Computed values

At the SevenNet-l3i5 (machine-learned potential) level, ilmenite nickel titanate (-0.5% uniaxial strain along [0001]) (remark: not the ground state; without LO-TO splitting) shows a highest-frequency Γ mode without LO–TO splitting of 661 cm-1. When unstrained NiTiO3 (R-3) is measured, the highest zone-centre phonon is 705 cm⁻¹ (powder, Raman spectroscopy).
According to WC, cubic Cu<sub>3</sub>SbS<sub>4</sub> in P-43m has an E<sub>form</sub> of -0.23 eV atom⁻¹. In the lab, Cu3SbS4 (I-42m) shows a formation enthalpy of -248 kJ/mol (powder, 298 K, EMF).
At the PBEsol level, orthorhombic RbNa<sub>2</sub>P in Pmmn shows a Debye temperature Θ<sub>D</sub> from the average sound velocity of 218.7 K.
At the HSE06 level, rhombohedral AlB in R3m shows a density of states within about 0.2 eV of the Fermi energy of 0.168 states/eV per atom and a ⟨v<sub>F</sub>⟩ of 13.18 10⁵ m/s.
According to r2SCAN+rVV10, rhombohedral Ni<sub>3</sub>In<sub>2</sub>Se<sub>2</sub> in R-3m has a calculated band gap E<sub>g</sub> of 0.00 eV.
At the r2SCAN+D3(BJ) level, orthorhombic LiZrNO in Pmmn (remark: doubtful) shows a hole eff. mass (directional harmonic avg.) of 0.455 m_e.
According to HISS, Be4Te3Se in Amm2 (remark: without LO-TO splitting) has a highest-frequency Γ mode without LO–TO splitting of 543 cm-1.
According to HSE06, trigonal Ge<sub>3</sub>S<sub>5</sub>Te in P31m (remark: doubtful: it includes the strain energy of another functional's geometry) has an E<sub>form</sub> of -0.14 eV atom⁻¹.